Computed values

Calculations on a tetragonal RuPd2NiGe2(100) slab (P4/nmm, No. 129) (5.5 Å thick film) with PBEsol yield an E_surf of 1.6 J/m2.

With PBE, we obtain for monoclinic CSi3 (C2/m, No. 12) a density of electronic states g(E) within roughly 0.4 eV on either side of the Fermi level of 0.144 states/eV per atom.

Calculations on the (100) surface of VS (Pnma) (5.8 Å film) with PBE yield a nearest-neighbor distance averaged over all atoms of 2.302 Å, a slab thickness between the outermost nuclei of 6.166 Å and a minimum nearest-neighbour distance of 2.273 Å.

With mBJ, we obtain for the neutral Mg vacancy (site 6 of 6) in monoclinic Mg6SbAs3 (Cm, No. 8) (30-site supercell) (remark: doubtful) a net μ_spin per cell of 0.319 μB and a max. atomic spin moment m_s of 0.019 μB.

With PET-OMat-S (machine-learned potential), we obtain for SnSi5Ge6 (Cm) a heat of formation of 0.0 eV atom⁻¹.

Calculations on a sheet of InSb3Se4TeS with PBE (remark: doubtful: it includes the strain energy of another functional's geometry) yield an enthalpy of mixing from the two-dimensional end members InSb3Se4Te2 and InSb3Se4S2 of the same structure type of 23.14 meV/atom.

Calculations on CaF2-type cobalt disilicide with PBEsol yield a lattice parameter a of 5.312 Å, a mass density of 5.102 g/cm^3, a nearest-neighbor distance averaged over all atoms of 2.300 Å and a minimum nearest-neighbour distance of 2.300 Å. Measurements on it find a = 5.35 Å (C1) and a density of 4.94 g/cm³ (cubic, theoretical density).

Calculations on S at the F position in wurtzite lithium fluoride (1 out of 18) with SevenNet-l3i5 (machine-learned potential) yield a substitutional energy of 5.9 eV.

With PBEsol, we obtain for P at the C position (next to 3 Ta and 3 Ti) in trigonal TiTaNbC3 (P3m1, No. 156) (with 3.7% phosphorus) a density of electronic states g(E) within roughly 0.4 eV on either side of the Fermi level of 0.316 states/eV per atom.

With PBE, we obtain for a neutral C-on-Si antisite (site 1 of 3) in SnSi3CGe3 (P3m1) (32-atom cell) a density of electronic states g(E) within roughly 0.4 eV on either side of the Fermi level of 0.081 states/eV per atom.

Calculations on tetragonal YB2C2 (P4/mbm, No. 127) with r²SCAN yield a density of electronic states g(E) within roughly 0.4 eV on either side of the Fermi level of 0.166 states/eV per atom.

With HSEsol, we obtain for F at the O position (next to 2 Zn) in orthorhombic Sn3ZnO4 (Pmm2, No. 25) (1 out of 16) (remark: doubtful: the moment doesn't fit the electron count, so bands are partly filled on this k-mesh) a calculated energy separation between the highest filled and lowest empty states of 0.000 eV, a net μ_spin per cell of 0.750 μB and a max. atomic spin moment m_s of 0.020 μB.

Calculations on Y3LuO3S3 (Pm) with PBEsol yield a heat of formation of -2.8 eV atom⁻¹.

With rev-vdW-DF2, we obtain for a freestanding sheet of orthorhombic VCrO2Cl2 (Pmm2, No. 25) (3-layer) a max. atomic spin moment m_s of 2.884 μB.

With HSE06@PBE, we obtain for cubic hafnium silicate (F-43m, No. 216) a calculated maximum bandgap in the neighbourhood of the Fermi energy of 6.470 eV and a calculated energy separation between the highest filled and lowest empty states of 6.470 eV. Experiment gives HfSiO4 (amorphous) a band gap of 6.0 eV.

With PET-OMAD-S+D3(BJ) (machine-learned potential), we obtain for a neutral Se vacancy (site 2 of 3) in Mg4TeSe3 (R3m) (under -3% of biaxial strain in the (0001) plane (on the ordered crystal's own axes), 32-atom cell, from the pure elements) an energy of formation of 4.0 eV.

Calculations on the (11-20) surface of CaGeSi (R3m) (3.9 Å film) with r²SCAN (remark: doubtful) yield a valence band maximum below the vacuum level of 3.0 eV.

With r²SCANh, we obtain for As at the Se position in cubic cadmium aluminum selenide (Fd-3m, No. 227) (with 3.12% arsenic) a calculated maximum bandgap in the neighbourhood of the Fermi energy of 1.822 eV, a calculated energy separation between the highest filled and lowest empty states of 0.493 eV, a net μ_spin per cell of 1 μB and a max. atomic spin moment m_s of 0.210 μB. In experiments on undoped CdAl2Se4 (I-4), the band gap is 2.95 eV (single crystal, 295 K, transmittance and reflectance).

With PBEsol, we obtain for rhombohedral copper chromium disulfide (R3m, No. 160) a max. atomic spin moment m_s of 2.817 μB. Experiment gives it an ordered moment of 2.37 μB (for Cr, by neutron diffraction).

With PBE, we obtain for the neutral Al vacancy (next to 10 Al and 2 Mo) in triclinic MoAl5 (P-1, No. 2) (in the molybdenum-rich limit, using a cell of 36 atoms) an energy of formation of 0.8 eV.

Calculations on the (110) surface of zinc-blende ZnS (F-43m) (13.3 Å film) with PBE0@PBE yield an electron affinity χ of 3.0 eV. In experiments on the (110) surface of ZnS (F-43m), the electron affinity is 3.8 eV ((110) face, photoemission ionisation energy minus band gap).

Calculations on an antifluorite rubidium selenide(110) slab (Fm-3m, No. 225) (11.5 Å thick film) with PBE+D3 yield a valence band maximum below the vacuum level of 3.3 eV.

Calculations on the (100) surface of GeSi5 (I-4m2) (3.9 Å film, hydrogen-capped) with HSE06@PBE yield an electron affinity χ of 2.6 eV.

Calculations on rock-salt NaF (Fm-3m) with PBE yield a largest normal-mode wavenumber at the simulation cell's Brillouin-zone center of 274.5 cm^-1.